orthorhombic In4Sb3P (Pmm2) by r²SCAN+rVV10 => crystallographic density Dx 5.52 g/cm3, signed distance to the hull of all other phases (positive above) 25 meV per atom, cohesive energy 3.03 eV/atom
tetragonal CsPb2Br5 by r²SCAN+rVV10 => calculated minimum direct band gap 3.63 eV
monoclinic LaBC8 (C2/m) by DFT (PBE) => crystallographic density Dx 3.43 g/cm3, signed distance to the hull of all other phases (positive above) 46 meV per atom, cohesive energy 7.43 eV/atom, DOS(EF) 0.28 per eV per atom
tetragonal CsAlGeSi4 (I-4m2) by DFT (r2SCAN) => crystallographic density Dx 3.40 g/cm3, signed distance to the hull of all other phases (positive above) 88 meV per atom, cohesive energy 3.85 eV/atom, DOS(EF) 0.11 per eV per atom
orthorhombic Be3OF4 (Amm2) by DFT (r2SCAN) => net spin moment 0.0 μB/atom
rhombohedral Ba2NH (R-3m) by G₀W₀@r²SCAN => calculated direct–fundamental quasiparticle gap difference (G₀W₀, electron–hole interaction neglected) 0.29 eV
tetragonal Zr2Cu (I4/mcm) by DFT (r2SCAN) => formation energy -0.1 eV/atom; vs experiment: Zr2Cu (I4/mmm): formation enthalpy = -33 kJ/mol (by calorimetry)
monoclinic CrICl2 (C2/m) by r²SCAN+U (remark: the magnetic order is undecided) => net spin moment 0.0 μB/atom
TcNiAl2 (Fm-3m) by DFT (r2SCAN) => crystallographic density Dx 6.84 g/cm3, signed distance to the hull of all other phases (positive above) 47 meV per atom, cohesive energy 5.06 eV/atom, DOS(EF) 0.35 per eV per atom
Ag2SrSnSe4 (I222) by hybrid DFT (HSE06) => formation energy -0.8 eV/atom
SiHS (R-3) by DFT (r2SCAN) => volume 20 A^3/atom
orthorhombic BaTh2TeSe4 (Pmc2_1) by r²SCAN+rVV10 => crystallographic density Dx 7.15 g/cm3, signed distance to the hull of all other phases (positive above) 71 meV per atom, cohesive energy 5.55 eV/atom
NaV2O4 (Pnma) by r²SCAN+U => crystallographic density Dx 4.43 g/cm3, signed distance to the hull of all other phases (positive above) -5 meV per atom
hexagonal Li2FeC (P6/mmm) by DFT (r2SCAN) => largest atomic magnetic moment 2.73 μB, magnetization 0.00 T, abs(P(EF)) 0.0 %, energy advantage of parallel spin alignment over the best alternative arrangement -287 meV per magnetic atom
monoclinic BiRhTe2 (P2_1/m) by r²SCAN+rVV10 => crystallographic density Dx 8.02 g/cm3, signed distance to the hull of all other phases (positive above) 131 meV per atom, cohesive energy 3.62 eV/atom, DOS(EF) 0.19 per eV per atom
tetragonal CuAl4As3S2 (I-4m2) by r²SCAN+rVV10 => net spin moment 0.0 μB/atom
rhombohedral MgCdTe2 (R3m) by r²SCAN+rVV10 => volume 34 A^3/atom
KNiCl3 (Imma) by hybrid DFT (HSE06) => calculated VBM–CBM gap 3.6 eV
orthorhombic Cs2V2HF5 (Amm2) by hybrid DFT (HSE06) => calculated VBM–CBM gap 4.0 eV
tetragonal Mn2RhPt (P4/mmm) by DFT (PBE) => net spin moment 0.0 μB/atom
tr6-CaGe2 by DFT (r2SCAN) => net spin moment 0.0 μB/atom
TiTcO4 (C2/m) by r²SCAN+U => formation energy -2.5 eV/atom
BaCaSe2 (R-3m) by r²SCAN+rVV10 => crystallographic density Dx 4.54 g/cm3, signed distance to the hull of all other phases (positive above) 40 meV per atom, cohesive energy 4.79 eV/atom
monoclinic KAgBi2O4 (C2/m) by DFT (r2SCAN) => volume 19 A^3/atom
monoclinic Fe(OH)2F (C2), double counting: following, kelvin: 600 by PBEsol+DMFT at 600 K, paramagnetic => band gap of the paramagnetic state from DMFT 4.4 eV, largest dynamically screened local magnetic moment along a single axis in the paramagnetic phase (DMFT) 4.7 μB, maximum root-mean-square z component of the instantaneous local moment in DMFT 4.77 μB
monoclinic Sr2CrVN5 (Cc) by DFT (r2SCAN) => crystallographic density Dx 4.35 g/cm3, signed distance to the hull of all other phases (positive above) 62 meV per atom, cohesive energy 5.00 eV/atom
rhombohedral Ac2SiI2 (R-3m) by r²SCAN+D4 => formation energy -1.3 eV/atom
fcc CoH, double counting: fixed, kelvin: 600 by PBEsol+DMFT at 600 K with a fixed double counting, paramagnetic => band gap of the paramagnetic state from DMFT 0.0 eV, largest dynamically screened local magnetic moment along a single axis in the paramagnetic phase (DMFT) 1.3 μB, maximum root-mean-square z component of the instantaneous local moment in DMFT 1.70 μB
CsCoS2 (Cmcm) by DFT (r2SCAN) => largest atomic magnetic moment 2.16 μB, magnetization 0.00 T, energy advantage of parallel spin alignment over the best alternative arrangement -338 meV per magnetic atom
tetragonal Mn2Ge (I4/mmm) by DFT-LDA => noncollinear stabilization energy relative to the most stable collinear configuration 26.9 meV per magnetic atom, stabilisation energy of non-collinear magnetic order at fixed crystal structure 25.3 meV per magnetic atom, energy lowering from the most stable planar or collinear to a non-coplanar spin structure 0.0 meV per magnetic atom, E(trial's own order) − E(lowest order found, collinear or not) 33.6 meV per magnetic atom, relative spin angle θ for the closest neighbors that are not collinear 106 deg, net magnetisation per magnetic atom with non-collinear spins allowed 1.28 μB
orthorhombic ThCo2B2 (Fddd) by DFT (r2SCAN) => volume 13 A^3/atom
trigonal SrRuSbO6 (P-31m) by DFT (r2SCAN) => formation energy -1.9 eV/atom